Calculations on Ge12Si12O47Te [P1] with r2SCAN meta-GGA yield a magnetic moment per atom of 0.0 μB per atom.

Calculations on TlCrTeO6 [P-31c] with r2SCAN meta-GGA yield a volume of 12 Å3/atom.

With LDA against the same mixture relaxed again, we obtain for Zr2TiVN4 [R-3m] (compare: mixture) a formation energy with respect to competing phases (LDA) of 121 meV/atom.

Calculations on Sc2WO6 [P2/c] with r2SCAN, of the electrons alone, at long wavelengths yield an index of refraction (n) of 2.272 and a birefringence of 0.115.

Calculations on a (111)-oriented FeIr2Be surface [Fm-3m] with r2SCAN meta-GGA yield a surface formation energy of 3.1 J m⁻².

Calculations on Pb7PtCr8O32 [P1] with r2SCAN meta-GGA yield a calculated density of 6.00 g/cm3, a signed distance to the hull of all other phases (positive above) of 38 meV/atom and a cohesive energy of 4.69 eV/atom.

With r2SCAN+rVV10, we obtain for SrCaZn3Se5 [P2_13] a magnetic moment per atom of 0.0 μB per atom.

With r2SCAN meta-GGA, we obtain for NaY3Si4 [Pmmn] an average surface energy of the equilibrium crystal shape of 0.54 J m⁻², a largest {hkl} Wulff area fraction of 64 %, an equilibrium crystal shape (ECS) flatness of 3.38, an elongation of the Wulff shape of 1.26, a degree of sphericity of the equilibrium crystal habit of 0.68 and a ΔE_f (5 nm particle) of -0.552 eV/atom.

With r2SCAN meta-GGA, we obtain for Ta3W2AuSb [Cmmm] a volume of 19 Å3/atom.

When CuGaO2 (Pna21) is measured, the optical gap is 1.47 eV (at an unstated temperature, by diffuse reflectance, on a powder). Calculations on beta-copper gallium oxide with HSE06 hybrid DFT yield a calculated bandgap energy of 1.2 eV.

Calculations on ScWO4Cl [P4/nmm] with r2SCAN meta-GGA yield a heat of formation of -2.7 eV/atom.

With r2SCAN+U, we obtain for Na2Ca6Mn8Si15H3O42(BO3) [P1] a calculated density of 3.39 g/cm3 and a signed distance to the hull of all other phases (positive above) of 35 meV/atom.

Experimentally, Ni0.5Pt0.5 (alloy, Fm-3m) has a saturation moment per atom of 0.22 μB (average moment per atom). With OFR2, we obtain for L10 NiPt a magnetic moment per atom of 0.5 μB per atom.

With r2SCAN+rVV10, we obtain for a (103)-oriented CdGa2SnAs4 surface [I-42m] an electron affinity at the semilocal level of 4.38 eV and an IE (semilocal DFT) of 4.80 eV.

Calculations on La2ZnP4 [P21] with HSE06 hybrid DFT yield a heat of formation of -1.1 eV/atom.

Calculations on a (01-18)-oriented ordered Ba0.75Sr0.25Te0.5Se0.5 surface [R-3m] with r2SCAN+rVV10 yield a surface formation energy of 0.4 J m⁻².

Calculations on Ba7Ca8Ni(O2)16 [P1] with PBE0 yield a signed distance to the hull of all other phases (positive above) of 95 meV/atom.

With r2SCAN meta-GGA, we obtain for GdAg8Hg15CdGa7S32 [P1] a heat of formation of -0.5 eV/atom.

Calculations on AgNb2Se4 [Cm] with HSE06 hybrid DFT yield a calculated bandgap energy of 0.0 eV.

Calculations on Ti8Pt8Si7Sb [F-43m] with r2SCAN meta-GGA yield a heat of formation of -1.0 eV/atom.

With DFT (PBEsol), we obtain for V2TcSi [F-43m] a bulk modulus B_0 of 244 GPa.

Calculations on silver(I) oxalate [P2_1/c] with r2SCAN meta-GGA yield a magnetic moment per atom of 0.0 μB per atom.

With r2SCAN meta-GGA, we obtain for Ba3(O2)4 [I4/mmm] an elongation of the Wulff shape of 1, an equilibrium crystal shape (ECS) flatness of 1.91, a largest {hkl} Wulff area fraction of 51 %, an average surface energy of the equilibrium crystal shape of 0.30 J m⁻² and a ΔE_f (5 nm particle) of -1.611 eV/atom.

With r2SCAN meta-GGA, we obtain for a (001)-oriented Ba3Sr6Mg6Cu6As4P8 surface [C2/m] an ionization potential of 2.9 eV.